Simulation summary

At the HSE06@PBE level, MoWS2Se2 [Pm] (biaxially strained by +3% in the (001) plane, cell otherwise fixed) shows a calculated minimum direct energy gap of 1.745 eV. As measured, MoWS2Se2 (alloy, P63/mmc) has an optical gap of 1.74 eV (nanostructure, UV-Vis absorbance).

At the DFT (PBE) level, Pt2Na [Fd-3m] (fixed NaAg2 cell) (remark: doubtful) shows an electronic density of states near the Fermi level (within about 0.2 eV) of 0.528 states/eV per atom.

According to HSE06 hybrid DFT, VKH3 [Pm-3m] has a calculated energy gap of 4.22 eV.

At the DFT (PBEsol) level, VNbTi2O8 [Pmmm] shows a net spin moment of 0.14 μB per atom.

At the EAM (force field) level, Mo2Ti [Fmmm] ((010) plane strained biaxially by +0.5%) shows a volume per atom of 16.3 Å³ per atom.

According to PET-OMAD-S (machine-learned potential), In2Al3P3Sb2 [Cm] has a volume per atom of 25.6 Å³ per atom.

According to LDA+U, ZrTiCa2O6 [P4/mmm] has a m_e* of 0.58 m_e.

At the DFT (PBEsol) level, SnHgCe [P6_3mc] shows a formation energy per atom of -0.46 eV atom⁻¹.

According to DFT (PBE), Lu4TiO4Se4 [C2/m] has a cell parameter a of 15.40 Å, a cell parameter along the b axis of 3.637 Å, a unit-cell parameter c of 9.484 Å, a density of 7.975 g/cm3, a nearest-neighbor distance averaged over all atoms of 2.298 Å and an angle β between the conventional lattice vectors a and c of 117.9 degrees.

At the DFT (PBEsol) level, Al2GaInO6 [R3] (remark: doubtful) shows a hole effective mass m_h* harmonically averaged over directions of 1.924 m_e.

At the DFT (PBE) level, γ-FeTiH2 [Cmmm] ((001) plane strained biaxially by -1.6%) shows a d_max from H to its first coordination shell of 1.955 Å and a strain perpendicular to the (001) plane of 1.334 %.

At the r2SCAN meta-GGA level, HgCu3C [Pm-3m] shows a calculated energy gap of 0.00 eV.

According to SevenNet-0+D3(BJ) (machine-learned potential), TiAl2BaO6 [R32] has a formation energy per atom of -2.81 eV atom⁻¹.

According to DFT (PBEsol), MnAs [P6_3/mmc] (fixed MnSb cell) has an electronic density of states near the Fermi level (within about 0.2 eV) of 0.515 states/eV per atom, an average electron speed at the Fermi level of 5.085 10⁵ m/s, a spin polarization ratio near the Fermi energy of 20.63 % and a max. atomic spin moment m_s of 3.334 μ_B. Experimentally, unstrained MnAs (NiAs type, P63/mmc) has an ordered moment of 3.5 μB (powder, for Mn, 130 K, magnetic form factor extrapolated to zero scattering vector, neutron diffraction).

At the PET-OMat-S (machine-learned potential) level, Al2TaNbO8 [Cm] (remark: without LO-TO splitting) shows a highest-frequency Γ mode without LO–TO splitting of 919 1/cm.

At the DFT-LDA level, Ga2YLaO6 [P4/mmm] (under 12 GPa) (remark: doubtful) shows a hole effective mass m_h* harmonically averaged over directions of 0.636 m_e.